Calculated properties

Crystal & Space group & Case & Functional & Result & experiment \\
\hline
Ba$_{2}$TiZrO$_{6}$ & P4/mmm, #123 & on the lattice of Ba2HfZrO6 & PBEsol+U & elastic stiffness coefficient c$_{33}$ 229.0 GPa; elastic stiffness coefficient c$_{44}$ 91.35 GPa; Poisson's ratio ν$_{H}$ in the Hill approximation 0.215; longitudinal acoustic velocity (polycrystalline average) 6.474 km/s; transverse sound velocity v$_{t}$ of the polycrystalline aggregate 3.899 km/s; Θ$_{D}$ (elastic) 526.5 K & - \\
wurtzite GaP & P63mc & on the lattice of AlP & PBEsol & elastic stiffness coefficient c$_{33}$ 180.3 GPa; elastic stiffness coefficient c$_{44}$ 42.33 GPa & - \\
ScInAl$_{2}$N$_{4}$ & I$\bar{4}$, #82 & - & PBEsol & elastic stiffness coefficient c$_{33}$ 202.3 GPa; elastic stiffness coefficient c$_{44}$ 109.6 GPa; Poisson's ratio ν$_{H}$ in the Hill approximation 0.316; longitudinal acoustic velocity (polycrystalline average) 7.637 km/s; transverse sound velocity v$_{t}$ of the polycrystalline aggregate 3.959 km/s; Θ$_{D}$ (elastic) 569.3 K & - \\
Mo$_{2}$SeTe$_{3}$ & P3m1, #156 & - & rev-vdW-DF2 & elastic stiffness coefficient c$_{33}$ 46.44 GPa; elastic stiffness coefficient c$_{44}$ 15.32 GPa; Poisson's ratio ν$_{H}$ in the Hill approximation 0.223 & - \\
Hf$_{8}$O$_{13}$ & R$\bar{3}$, #148 & - & PBE & elastic stiffness coefficient c$_{33}$ 214.3 GPa; elastic stiffness coefficient c$_{44}$ 87.40 GPa; Poisson's ratio ν$_{H}$ in the Hill approximation 0.314; longitudinal acoustic velocity (polycrystalline average) 5.149 km/s; transverse sound velocity v$_{t}$ of the polycrystalline aggregate 2.680 km/s; Θ$_{D}$ (elastic) 369.1 K & - \\
wurtzite MgO & - & - & r2SCAN & elastic stiffness coefficient c$_{33}$ 122.3 GPa; elastic stiffness coefficient c$_{44}$ 65.93 GPa; Poisson's ratio ν$_{H}$ in the Hill approximation 0.331; longitudinal acoustic velocity (polycrystalline average) 8.100 km/s; transverse sound velocity v$_{t}$ of the polycrystalline aggregate 4.074 km/s; Θ$_{D}$ (elastic) 598.9 K & MgO (Fm-3m): longitudinal speed of sound 9.771 km/s (polycrystal, 99.95% dense, 295 K, ultrasonic interferometry), transverse speed of sound 5.9974 km/s; MgO (periclase, Fm-3m): Debye temperature 942 K (298 K, from elastic constants, from room-temperature elastic data); MgO (rock salt, Fm-3m): Poisson's ratio 0.182 (298 K, Hill average from single-crystal constants, ultrasonic pulse) \\
AgCu2Cl3 & I-4m2 & - & GFN1-xTB (tight binding) & elastic stiffness coefficient c$_{33}$ 64.99 GPa; elastic stiffness coefficient c$_{44}$ 12.79 GPa & - \\
norsethite BaMgC$_{2}$O$_{6}$ & R$\bar{3}$m, #166 & - & PBEsol & elastic stiffness coefficient c$_{33}$ 87.71 GPa; elastic stiffness coefficient c$_{44}$ 17.45 GPa; Poisson's ratio ν$_{H}$ in the Hill approximation 0.310; longitudinal acoustic velocity (polycrystalline average) 5.703 km/s; transverse sound velocity v$_{t}$ of the polycrystalline aggregate 2.995 km/s; Θ$_{D}$ (elastic) 435.5 K & - \\
BaCu$_{2}$Se$_{2}$ & I4/mmm, #139 & - & LDA & elastic stiffness coefficient c$_{33}$ 114.4 GPa; elastic stiffness coefficient c$_{44}$ 26.91 GPa; Poisson's ratio ν$_{H}$ in the Hill approximation 0.321; longitudinal acoustic velocity (polycrystalline average) 4.059 km/s; transverse sound velocity v$_{t}$ of the polycrystalline aggregate 2.084 km/s; Θ$_{D}$ (elastic) 254.8 K & - \\
BaLaNi2O6 & P4/mmm & - & PBE & elastic stiffness coefficient c$_{33}$ 246.2 GPa; elastic stiffness coefficient c$_{44}$ 82.54 GPa & - \\
TlGaS$_{2}$ & P$\bar{6}$m2, #187 & - & PBE+D3(BJ) & elastic stiffness coefficient c$_{33}$ 39.12 GPa; elastic stiffness coefficient c$_{44}$ 9.05 GPa; Poisson's ratio ν$_{H}$ in the Hill approximation 0.269 & - \\
InAlO$_{3}$ & R32, #155 & - & LDA & elastic stiffness coefficient c$_{33}$ 308.8 GPa; elastic stiffness coefficient c$_{44}$ 89.13 GPa; Poisson's ratio ν$_{H}$ in the Hill approximation 0.307; longitudinal acoustic velocity (polycrystalline average) 7.501 km/s; transverse sound velocity v$_{t}$ of the polycrystalline aggregate 3.960 km/s; Θ$_{D}$ (elastic) 605.1 K & - \\
MgZn$_{2}$S$_{3}$ & P3m1, #156 & - & r2SCAN & elastic stiffness coefficient c$_{33}$ 131.8 GPa; elastic stiffness coefficient c$_{44}$ 23.64 GPa; Poisson's ratio ν$_{H}$ in the Hill approximation 0.320; longitudinal acoustic velocity (polycrystalline average) 5.707 km/s; transverse sound velocity v$_{t}$ of the polycrystalline aggregate 2.934 km/s; Θ$_{D}$ (elastic) 357.5 K & - \\
4H-Si & P6$_{3}$/mmc, #194 & - & PBEsol & elastic stiffness coefficient c$_{33}$ 201.8 GPa; elastic stiffness coefficient c$_{44}$ 50.52 GPa; Poisson's ratio ν$_{H}$ in the Hill approximation 0.234; H$_{V}$ (empirical estimate) 9.183 GPa; longitudinal acoustic velocity (polycrystalline average) 8.674 km/s; transverse sound velocity v$_{t}$ of the polycrystalline aggregate 5.114 km/s & Si (Fd-3m): Poisson's ratio 0.223 (isotropic aggregate from single-crystal data), longitudinal speed of sound 8.43 km/s (approximate), transverse speed of sound 5.84 km/s (approximate); Si (diamond, Fd-3m): Knoop hardness 1150 kgf/mm² (300 K) \\
Sn$_{2}$GeSiO$_{8}$ & I$\bar{4}$, #82 & - & PBEsol & elastic stiffness coefficient c$_{33}$ 221.1 GPa; elastic stiffness coefficient c$_{44}$ 38.20 GPa; Poisson's ratio ν$_{H}$ in the Hill approximation 0.368; longitudinal acoustic velocity (polycrystalline average) 6.564 km/s; transverse sound velocity v$_{t}$ of the polycrystalline aggregate 3.002 km/s; Θ$_{D}$ (elastic) 466.2 K & - \\
β-AgI & P63mc & - & LDA & elastic stiffness coefficient c$_{33}$ 55.85 GPa; elastic stiffness coefficient c$_{44}$ 4.40 GPa; Poisson's ratio ν$_{H}$ in the Hill approximation 0.437; longitudinal acoustic velocity (polycrystalline average) 2.843 km/s; transverse sound velocity v$_{t}$ of the polycrystalline aggregate 0.950 km/s; Θ$_{D}$ (elastic) 100.6 K & C33 35.4 GPa (wurtzite, 298 K), C44 3.73 GPa (β, single crystal, 298 K, constant electric field), Poisson's ratio 0.413 (wurtzite, 298 K, Hill average of measured single-crystal constants, ultrasonic pulse), Debye temperature 116 K (β, single crystal); AgI (B3, F-43m): transverse speed of sound 0.86 km/s (polycrystal); AgI (phase not stated): longitudinal speed of sound 2.29 km/s (298 K) \\